When Sc2GeSiO7 (space group #8) (-1.6% biaxial strain in the (001) plane) is calculated with PET-OMat-S (machine-learned potential), the E_strained − E_unstrained is 3.636 meV/atom and the average of the two in-plane principal stresses (tension taken as positive) is -2.936 GPa. We ran DFT (r2SCAN) on a 2D form of PbI2 (plumbous iodide) and found that its a-axis lattice constant is 4.624 Å, its ⟨dNN⟩ is 3.256 Å and its thickness t measured between outermost atomic centres is 3.726 Å. We ran DFT-PBEsol on La2Ti2O7 (lanthanum dititanate) (space group #36) and found that its mean atomic volume is 12.5 Å3/atom. In experiments on La2Ti2O7 (P21), the volume is 12.65 Å³/atom (diffraction). We ran PET-OMAD-S (machine-learned potential) on BaTiO3 (space group Amm2) (+1% biaxial strain in the (100) plane) and found that its mean atomic volume is 12.9 Å3/atom. Experimentally, unstrained BaTiO3 (Amm2) has a volume of 12.87 Å³/atom (diffraction). We ran DFT-PBEsol on Mo4GaSe8 (space group #216) and found that its mean atomic volume is 20.0 Å3/atom. Experiment gives it a volume of 20.20 Å³/atom (100 K, diffraction). We ran DFT-PBE on Cu2ScGaO4 (space group #164) and found that its static relative permittivity is 12.3. We ran DFT-PBEsol on InRuSn4 (space group #140) and found that its mean atomic volume is 23.1 Å3/atom. When Co7SnO12 (space group #148) is calculated with PBE+U, the mean atomic volume is 9.2 Å3/atom. When ordered Sn0.5Si0.5O2 (space group #216) is calculated with PBE+rVV10L, the electron effective mass is 0.47 m0. When KLaHf2O6 (space group #225) (at 12 GPa) is calculated with DFT-PBE, the mean atomic volume is 13.2 Å3/atom. We ran PET-MAD-S 1.6 (machine-learned potential) on η2-AlCu (space group C2/m) and found that its mean atomic volume is 13.7 Å3/atom. Measurements on it find a volume of 14.03 Å³/atom (diffraction). When ordered In0.5AlGa0.5O3 (space group #146) (+3% biaxial strain in the (0001) plane, other dimensions held) is calculated with PBE+D3, the electron effective mass is 0.26 m0.